Crystal & Symmetry & Case & Theory & Remark & Result & expt. \\
\hline
K-Ga compound KGa3 & I-4m2 & gap: HSE06, wavelength: 1550, thickness: 500 & r²SCAN with independent particles and HSE06's gap & on HSE06's gap & absorption coefficient at 1550 nm 4.63 per μm; theoretical maximum solar cell efficiency for a film 500 nm thick 17.1 % & - \\
potassium thallium telluride KTlTe2 & P63/mmc & - & hybrid DFT (HSE06) & - & computed minimum direct band gap 1.39 eV & - \\
La2ReO5(CN) & Pm & - & r²SCAN+rVV10 & - & ρ_calc 6.71 g/cm³; decomposition energy ΔEd (compound minus competing phases) 347 meV/atom; cohesion energy 6.47 eV per atom & - \\
Re2Sb4O13 & P-1 & - & r²SCAN+rVV10 & - & ρ_calc 6.00 g/cm³; decomposition energy ΔEd (compound minus competing phases) 41 meV/atom; cohesion energy 4.97 eV per atom & - \\
Hg3Nb2O2F8 & Cm & - & r²SCAN+rVV10 & - & ρ_calc 6.36 g/cm³; decomposition energy ΔEd (compound minus competing phases) 59 meV/atom; cohesion energy 4.41 eV per atom & - \\
Li3Ni5FeO9 & Imm2 & - & r²SCAN+U, harmonic & - & lowest q = 0 optical phonon wavenumber at the r2SCAN+U level (negative for an unstable mode) 139 cm⁻¹; highest zone-centre mode frequency from r²SCAN+U, neglecting LO–TO splitting 591 cm⁻¹; min ωph(q) over cell-doubling q (r2SCAN+U, < 0 if imaginary) 83 cm⁻¹; r2SCAN+U most negative phonon frequency (0 if no imaginary modes) 0 cm⁻¹; maximum phonon frequency (r2SCAN+U) 593 cm⁻¹; r²SCAN+U mean phonon frequency ⟨ω⟩ 333 cm⁻¹ & - \\
TiCuSi & Pnma & - & r²SCAN+rVV10 & - & magnetic moment per atom 0.0 μB per atom & - \\
Li2ZrTe3 & C2/m & - & hybrid DFT (HSE06) & - & computed minimum direct band gap 1.06 eV & - \\
SrGeTeS & P21/m & - & DFT (r2SCAN) & - & magnetic moment per atom 0.0 μB per atom & - \\
calcium zinc antimonide CaZnSb2 & I4/mmm & - & r²SCAN+rVV10, from the optical spectrum & - & Drude plasma frequency 3.90 eV & - \\
cesium yttrium zinc selenide CsYZnSe3 & Cmcm & - & r²SCAN+rVV10 & - & m*_DOS,e 0.93 m0; effective electron mass mn* in the direction of lowest mass 0.28 m0; effective electron mass mn* in the direction of largest mass 2.37 m0; energy separation to the next conduction band at the CBM 0.48 eV; density of states effective mass of holes mdh 1.16 m0; hole effective mass in the lightest direction 0.27 m0 & - \\
NaBeBO3 & P63/m & - & r²SCAN+rVV10 & - & E_f -2.6 eV per atom & - \\
K-Pt-Tl compound K3Pt2Tl3 & P-62m & - & r²SCAN+rVV10 & - & ρ_calc 7.56 g/cm³; decomposition energy ΔEd (compound minus competing phases) 80 meV/atom; cohesion energy 2.89 eV per atom; D(EF) 0.31 per eV per atom & - \\
strontium palladium silicide SrPdSi & P213 & - & r²SCAN, from the Fermi surface & - & ⟨ħω_p⟩ 2.58 eV & - \\
Hg3TeO6 & Ia-3 & - & DFT (r2SCAN) & - & magnetic moment per atom 0.0 μB per atom & - \\
rock-salt ThAs & - & - & DFT (r2SCAN) & - & minimum over directions of the r2SCAN phonon-limited resistivity ρ at 300 K 17.45 μΩ-cm; ρ_max/ρ_min over crystal directions in r2SCAN 1; phonon-limited resistivity at 77 K from the Ziman formula (r2SCAN) 3.33 μΩ-cm; r2SCAN phonon-limited TCR at 300 K 0.35 % per K; Drude relaxation time at 300 K 9.7 fs; ħω_p (r²SCAN) 5.37 eV & - \\
samarium titanium tantalum oxide SmTiTaO6 & Pna21 & - & DFT (r2SCAN) & - & V/N 12 Å3/atom & - \\
silver palladium chloride Ag2PdCl4 & Cmce & - & hybrid DFT (HSE06) & - & computed energy band gap 2.3 eV & - \\
rubidium chromium iodide RbCrI3 & C2/c & - & r²SCAN+rVV10 & - & E_f -1.0 eV per atom & - \\
lutetium copper gold selenide Lu2CuAuSe4 & P3m1 & - & hybrid DFT (HSE06) & - & magnetic moment per atom 0.0 μB per atom & - \\
sodium nickel fluoride Na2NiF4 & Pbam & - & r²SCAN+U & the magnetic order is undecided & magnetic moment per atom 0.0 μB per atom & - \\
Hf-Be compound HfBe12 & I4/mmm & - & DFT (r2SCAN) & - & ρ_calc 4.10 g/cm³; decomposition energy ΔEd (compound minus competing phases) 29 meV/atom; cohesion energy 4.16 eV per atom; D(EF) 0.19 per eV per atom & - \\
hafnium beryllium arsenide HfBeAs2 & P3m1 & - & hybrid DFT (HSE06) & - & computed energy band gap 0.0 eV & - \\
KGeClF2 & P21/m & - & r²SCAN+rVV10 & - & ρ_calc 2.91 g/cm³; decomposition energy ΔEd (compound minus competing phases) 66 meV/atom; cohesion energy 3.89 eV per atom & - \\
NiAs-type MnSe & - & - & HSE06+D3 & - & computed minimum direct band gap 2.58 eV; ρ_calc 5.83 g/cm³ & MnSe (F-43m): band gap 3.4 eV (film); MnSe (cubic, Fm-3m): density 5.45 g/cm³ (298 K) \\
lithium aluminum fluoride LiAlF4 & Cccm & - & PBE0 & - & magnetic moment per atom 0.0 μB per atom & - \\
PbBrF & P4/nmm & - & r²SCAN+rVV10 & - & ρ_calc 7.74 g/cm³; decomposition energy ΔEd (compound minus competing phases) -44 meV/atom; cohesion energy 3.71 eV per atom & - \\
MgAlP8 & P-1 & - & DFT (r2SCAN) & - & ρ_calc 2.72 g/cm³; decomposition energy ΔEd (compound minus competing phases) 66 meV/atom; cohesion energy 3.52 eV per atom; D(EF) 0.20 per eV per atom & - \\
lutetium telluride LuTe & P-6m2 & - & DFT (r2SCAN) & - & ρ_calc 9.03 g/cm³; D(EF) 0.377 per eV per atom & - \\
La-Ni-In compound LaNiIn4 & Cmcm & - & DFT (r2SCAN) & - & computed energy band gap 0.0 eV & - \\
cesium rubidium selenide CsRbSe & P4/nmm & - & r²SCAN+rVV10 & - & V/N 41 Å3/atom & - \\
copper nickel oxide CuNi3O4 & Cmmm & - & DFT (r2SCAN) & - & E_f -1.0 eV per atom & - \\